First-principles data

Within PBEsol, quasi-harmonic to first order, Zr$_{3}$AlC$_{2}$ MAX phase is found to have a PBEsol coefficient of linear thermal expansion (CLTE) at 300 K, averaged over the three axes of 6.7 ×10⁻⁶ K⁻¹, a PBEsol mean coefficient of linear thermal expansion (CLTE) between 300 and 1000 K of 7.5 ×10⁻⁶ K⁻¹, a thermodynamic Gruneisen parameter γ$_{th}$ from PBEsol at T = 300 K of 1.38 and a PBEsol temperature derivative of pressure at constant volume at 300 K of 2.96 MPa/K. Experimentally, it has a linear thermal expansion coefficient of 7.6 10⁻⁶/K (polycrystal, in the basal plane, 298 to 673 K, variable-temperature XRD). intermetallic Cu$_{5}$ZnAl$_{3}$ (space group No. 189) was studied in PBEsol, quasi-harmonic to first order, where its PBEsol coefficient of linear thermal expansion (CLTE) at 300 K, averaged over the three axes equals 16.5 ×10⁻⁶ K⁻¹, its PBEsol mean coefficient of linear thermal expansion (CLTE) between 300 and 1000 K equals 17.4 ×10⁻⁶ K⁻¹ and its thermodynamic Gruneisen parameter γ$_{th}$ from PBEsol at T = 300 K equals 2.14. ErAlWO6 (space group P312) was studied in PBEsol, quasi-harmonic to first order, where its PBEsol coefficient of linear thermal expansion (CLTE) at 300 K, averaged over the three axes equals 4.8 ×10⁻⁶ K⁻¹, its PBEsol mean coefficient of linear thermal expansion (CLTE) between 300 and 1000 K equals 6.1 ×10⁻⁶ K⁻¹, its thermodynamic Gruneisen parameter γ$_{th}$ from PBEsol at T = 300 K equals 0.89, its a-axis thermal expansion coefficient at 300 K (PBEsol) equals 4.3 ×10⁻⁶ K⁻¹, its b-axis coefficient of thermal expansion α$_{b}$ at 300 K calculated with PBEsol equals 4.3 ×10⁻⁶ K⁻¹ and its CTE ∥ c at 300 K (PBEsol) equals 5.7 ×10⁻⁶ K⁻¹. nickel hydride (Ni$_{4}$H$_{5}$) (space group No. 166) was studied in PBEsol, quasi-harmonic to first order, where its PBEsol coefficient of linear thermal expansion (CLTE) at 300 K, averaged over the three axes equals 18.5 ×10⁻⁶ K⁻¹, its thermodynamic Gruneisen parameter γ$_{th}$ from PBEsol at T = 300 K equals 2.42 and its PBEsol temperature derivative of pressure at constant volume at 300 K equals 10.24 MPa/K. intermetallic Mg$_{5}$TlGa$_{2}$ (space group No. 140) was studied in PBEsol, quasi-harmonic to first order, where its PBEsol coefficient of linear thermal expansion (CLTE) at 300 K, averaged over the three axes equals 23.3 ×10⁻⁶ K⁻¹, its thermodynamic Gruneisen parameter γ$_{th}$ from PBEsol at T = 300 K equals 1.57 and its PBEsol temperature derivative of pressure at constant volume at 300 K equals 2.96 MPa/K. yttrium zirconium antimonide (YZrSb) (space group No. 139) was studied in PBEsol, quasi-harmonic to first order, where its PBEsol coefficient of linear thermal expansion (CLTE) at 300 K, averaged over the three axes equals 8.5 ×10⁻⁶ K⁻¹, its PBEsol mean coefficient of linear thermal expansion (CLTE) between 300 and 1000 K equals 9.2 ×10⁻⁶ K⁻¹, its thermodynamic Gruneisen parameter γ$_{th}$ from PBEsol at T = 300 K equals 1.32 and its PBEsol temperature derivative of pressure at constant volume at 300 K equals 2.21 MPa/K. BaSn(PO$_{4}$)$_{2}$ (space group No. 148) was studied in PBEsol, quasi-harmonic to first order, where its PBEsol coefficient of linear thermal expansion (CLTE) at 300 K, averaged over the three axes equals 17.3 ×10⁻⁶ K⁻¹, its PBEsol mean coefficient of linear thermal expansion (CLTE) between 300 and 1000 K equals 18.4 ×10⁻⁶ K⁻¹, its thermodynamic Gruneisen parameter γ$_{th}$ from PBEsol at T = 300 K equals 1.23 and its PBEsol temperature derivative of pressure at constant volume at 300 K equals 2.65 MPa/K. Within PBEsol, quasi-harmonic to first order, ScHf$_{3}$B$_{2}$N$_{3}$ (space group No. 156) is found to have a PBEsol coefficient of linear thermal expansion (CLTE) at 300 K, averaged over the three axes of 6.1 ×10⁻⁶ K⁻¹, a PBEsol mean coefficient of linear thermal expansion (CLTE) between 300 and 1000 K of 7.5 ×10⁻⁶ K⁻¹ and a thermodynamic Gruneisen parameter γ$_{th}$ from PBEsol at T = 300 K of 1.63.